First-principles data

compound  experiment  functional  formation energy [eV atom⁻¹]
beta-ReO2  formation enthalpy -445.2 kJ/mol, or -1.538 eV per atom (at 298 K, by a solid-electrolyte electrochemical cell)  r2SCAN  -1.64